Simulation summary

## MnP-type NiSi [Pnma], +0.75% uniaxial strain along [010]
MACE-MPA-0 (machine-learned potential) results
volume: 12 Å³/atom
experiment: unstrained NiSi (Pnma): volume 12.10 Å³/atom (diffraction)

## hexagonal close-packed Rh
LDA results
volume: 13 Å³/atom
experiment: Rh (Fm-3m): volume 13.75 Å³/atom (diffraction)

## tetragonal NbNaLi<sub>2</sub>Se<sub>4</sub> [I-42m]
r2SCAN results
remark: doubtful: it relaxed to a cell whose proportions differ from the given one's by over 8%
volume: 25 Å³/atom

## PdCu4Sb [F-43m]
LDA results
volume: 13 Å³/atom